First-principles data

| compound | symmetry | theory | volume [Å³/atom] | measured |
|---|---|---|---|---|
| RuTiO4 | Cmmm | r2SCAN | 10.6 | - |
| ordered Sc0.75In0.25N | Cmmm | r2SCAN | 11.7 | - |
| InBS3 | C2/c | r2SCAN+rVV10 | 19.6 | - |
| SnAg6Co | Pmmm | r2SCAN | 17.2 | - |
| Ge2SiS6 | Ccce | r2SCAN+rVV10 | 21.8 | - |
| alpha-FePO4 | P3121 | HSE06 | 14.6 | volume 13.73 Å³/atom (diffraction) |
| Cu2BaS2 | P-3m1 | r2SCAN+rVV10 | 19.8 | Cu2BaS2 (Pnma): volume 19.67 Å³/atom (diffraction) |
| AlCoMn | Imma | r2SCAN | 13.4 | - |